DFT results

In the lab, bulk NSc (Fm-3m) shows a band gap of 0.9 eV. Within HSE03, the (001) facet of cubic NSc (11.3-Å-thick slab) is found to have a computed band gap Eg of 0.84 eV.

Within r2SCAN, the (100) facet of O₄TiV (#31) (7.3-Å-thick slab) (remark: doubtful: the gap is so narrow that the bands may be crossed or inverted) is found to have a computed band gap Eg of 0.12 eV.

A thin (112̄0)-oriented layer of AgAl₃ (ca. 10 Å thick) was studied in PBEsol, where its computed band gap Eg equals 0.00 eV.

CdSeSn₃Te₃ (#47) was studied in HSE03, where its computed band gap Eg equals 0.00 eV.

GeSi₃ (#8) was studied in HSE06@PBE, where its computed band gap Eg equals 1.11 eV.

Within PBE, In₄MgS₈Zn (#216) is found to have a computed band gap Eg of 1.30 eV.

Experiment gives RuGe (P213) a band gap of 0.15 eV (B20 cubic, ceramic, electrical resistivity). Within HSE06, B20 RuGe (P213) (remark: doubtful: the step to a band edge, which was taken from another method's bands, may not hold here) is found to have a computed band gap Eg of 0.56 eV.

When AlIn3P4 (alloy, P63mc) is measured, the band gap is 2.05 eV (nanostructure, 300 K, cathodoluminescence). The (112̄0) facet of AlIn₃P₄ (#156) (4.1-Å-thick slab) was studied in HSE06@PBE, where its computed band gap Eg equals 2.75 eV.